With PET-OMat-S (machine-learned potential), we obtain for the (110) surface of RuNiGe2 (P4/mmm) (6.4 Å film) a surface energy of 0.70 J/m². With PBE0@PBE, we obtain for a sheet of WS2 (P63/mmc) (3 layers) an ionization potential of 5.71 eV. As measured, WS2 (R3m) has an ionisation energy of 5.74 eV (film, 1 layer). Calculations on N substituting for O (site 2 of 3) in HfSi3O8 (C2/m) (12.5% N) with SCAN yield a calculated widest gap near the Fermi level of 2.315 eV and a calculated gap between filled and empty levels of 1.409 eV. Calculations on Sb_Si in sinoite (disilicon dinitride oxide) (substituted fraction x = 1/12) with HSE06@PBE yield a calculated widest gap near the Fermi level of 2.330 eV, a calculated gap between filled and empty levels of 1.478 eV, a net spin moment of the cell of 1 μB and a largest spin moment on one atom of 0.191 μB. With PBE+D3(BJ), we obtain for neutral V_Se (site 2 of 2) in Nb₂S₃Se (P3m1, no. 156) (36-atom host supercell) a mean outward shift of the defect site's first shell of neighbours of 0.176 Å and a largest shift of a host atom of 0.529 Å. With MACE-MPA-0 (machine-learned potential), we obtain for the (001) surface of MgNb2O5 (Cmcm) (14.7 Å film) a surface energy of 0.64 J/m². Calculations on Zr₄O₄TeS₃ (R3, no. 146) with MACE-MPA-0 (machine-learned potential) yield a volume of 16.3 Å³ per atom. With revTPSS, we obtain for zinc on the boron site (next to 3 N) in orthorhombic B$_4$N$_3$As (No. 25) (1-in-16 replacement) (remark: doubtful: it includes the strain energy of another functional's geometry) a substitution energy of 1.89 eV. With DFT-PBE, we obtain for a sheet of In5GaSe6 a lattice constant a of 6.995 Å, a mean distance to the nearest neighbour of 2.619 Å, a height between the outermost atoms of 5.286 Å and a mean distance from In to its 4 nearest neighbours of 2.707 Å. With DFT-PBE, we obtain for Ni_Pt in half-Heusler TiPtGe (F-43m, no. 216) (substituted fraction x = 1/8) a substitution energy of 0.67 eV. Calculations on Ta_Nb in KSrNbPO₆ (F-43m, no. 216) (substituted fraction x = 1/4) with WC yield a density of states within about 0.4 eV of the Fermi level of 0.370 states/eV per atom. With DFT-PBE, we obtain for MgCdCo4O8 (F-43m) (remark: doubtful) a hole mass (harmonic mean over directions) of 3.488 m_e. Calculations on Mg₂Cd₂SeS₃ (Cm, no. 8) with PET-OMAD-S (machine-learned potential) yield a transverse speed of sound in a polycrystal of 2.005 km/s and an elastic Debye temperature of 231.8 K. Calculations on Ga_Sn in SnSiO₄ (Cmmm, no. 65) (substituted fraction x = 1/4) with DFT-r2SCAN yield a substitution energy of 0.76 eV. With DFT-PBEsol, we obtain for neutral V_Co in cobalt aluminide (R-3m, no. 166) (32-atom host supercell) a density of states within about 0.4 eV of the Fermi level of 0.896 states/eV per atom, a spin polarisation near the Fermi level of -23.55 % and a largest spin moment on one atom of 0.719 μB. With rev-vdW-DF2, we obtain for B2 YRh(1 1 0) surface (t_film = 19.1 Å) (remark: doubtful: it includes the strain energy of another functional's geometry) a surface energy of 1.50 J/m².